Simulation summary

Within DFT-PBEsol, a (0001)-oriented surface of rh-diindium trioxide (7.3 Å film) is found to have an ionization potential of 6.77 eV. In experiments on In2O3 (Ia-3), the ionisation energy is 8.15 eV. A neutral iridium monovacancy in RuIrCo (space group P3m1, #156) (27-atom cell) was studied in DFT (LDA) (remark: doubtful), where its net spin moment of the cell equals 8.072 μB. zinc blende scandium(III) nitride was studied in PBE+D2, where its calculated band gap equals 2.43 eV. Experimentally, ScN (Fm-3m) has a band gap of 0.9 eV. Within DFT-PBEsol, a (11-20)-oriented surface of ordered Ga<sub>0.5</sub>Al<sub>0.5</sub>P (space group P3m1, #156) (5.8 Å film) is found to have an electron affinity of 4.55 eV. Zn2SO (space group P-4m2) was studied in DFT-PBE, where its highest zone-centre vibration of the computed cell equals 402.0 cm⁻¹ and its energy of mixing from ZnO and ZnS in the F-43m structure equals 94.61 meV/atom. A (100)-oriented surface of rutile germanium(IV) oxide (8.8 Å film) was studied in DFT-PBEsol, where its mean distance to the nearest neighbour equals 1.863 Å, its distance between the film's outermost nuclei equals 8.625 Å and its shortest distance between two atoms equals 1.833 Å. Neutral antisite scandium on the nickel sublattice in half-Heusler ScNiSb (24-atom cell) was studied in DFT-r2SCAN, where its mean outward shift of the defect site's first shell of neighbours equals 0.168 Å and its largest shift of a host atom equals 0.273 Å. A neutral Sr vacancy in cubic SrTiO3 (space group Pm-3m) (40-atom cell) was studied in PBEsol+U, where its calculated widest gap near the Fermi level equals 2.204 eV and its calculated gap between filled and empty levels equals 0.000 eV. Experiment gives undoped SrTiO3 (Pm-3m) a band gap of 3.2 eV (powder, photoelectrochemical photocurrent spectrum). Within MACE-MPA-0 (machine-learned potential), a (10-10)-oriented surface of B4 magnesium monosulfide (7.0 Å film) is found to have a surface energy of 0.50 J/m2. Li<sub>3</sub>GaIn<sub>2</sub>O<sub>6</sub> (space group C2/m, #12) was studied in MACE-MPA-0 (machine-learned potential), where its formation energy equals -1.91 eV/atom. Within MS2, the (11-20) surface of HfZr (space group P-6m2) (9.5 Å film) (remark: doubtful: it includes the strain energy of another functional's geometry) is found to have a surface energy of 1.97 J/m2. In<sub>2</sub>GaAl<sub>2</sub>Sb<sub>5</sub> (space group R3m, #160) was studied in DFT-PBE, where its volume equals 32.6 Å³/atom. Within DFT-PBE, Au substituting for Mg in MgSiN2 (space group R-3m) (1 in 7) is found to have a substitution energy of 6.65 eV. Within DFT-HSE06, In<sub>5</sub>NP<sub>2</sub>As<sub>2</sub> (space group Cm, #8) (remark: doubtful: the step to a band edge, which was taken from another method's bands, may not hold here) is found to have a calculated gap between filled and empty levels of 0.000 eV. Within PBE+D3(BJ), a free-standing 2D crystal of InSbSe<sub>3</sub> (space group R3m, #160) (2 layers) (remark: doubtful) is found to have an ionization potential of 4.87 eV. A (001)-oriented surface of TiGeSi (space group C2/c, #15) (10.8 Å film) was studied in DFT-PBEsol, where its mean distance to the nearest neighbour equals 2.548 Å, its distance between the film's outermost nuclei equals 9.001 Å and its shortest distance between two atoms equals 2.471 Å. Within PET-OMAD-S+D3(BJ) (machine-learned potential), a free-standing 2D crystal of SnSeS (space group P1, #1) (2 layers) is found to have a cleavage energy of 0.57 J/m2. Within DFT-PBEsol, a (110)-oriented surface of CoCuAl<sub>2</sub> (space group P4/mmm, #123) (4.0 Å film) is found to have a surface energy of 1.85 J/m2. The (110) surface of FePt2Ni (space group Pmmm) (4.3 Å film) was studied in DFT-PBEsol, where its work function equals 5.28 eV. Within DFT-PBE, a (11-20)-oriented surface of TaInS<sub>2</sub> (space group P-6m2, #187) (6.7 Å film) is found to have a mean distance to the nearest neighbour of 2.527 Å, a distance between the film's outermost nuclei of 5.103 Å and a shortest distance between two atoms of 2.351 Å. Within DFT-r2SCAN, PdPt3 (space group Pm-3m) is found to have a bulk modulus of 253 GPa. A (010)-oriented surface of CuIn<sub>2</sub> (space group C2/m, #12) (7.1 Å film) was studied in DFT (LDA) (remark: doubtful: it includes the strain energy of another functional's geometry), where its surface energy equals 0.59 J/m2. Within PBE0@PBE, a sheet of Bi2Te3 (space group R-3m) (1 layer) is found to have an electron affinity of 3.88 eV. As measured, Bi2Te3 (R-3m) has an electron affinity of 5.2 eV. Within DFT-PBE, a (001)-oriented surface of HfTa<sub>2</sub>C<sub>3</sub> (space group I4/mmm, #139) (6.7 Å film) (remark: doubtful) is found to have a density of states within about 0.2 eV of the Fermi level of 0.220 states/eV per atom.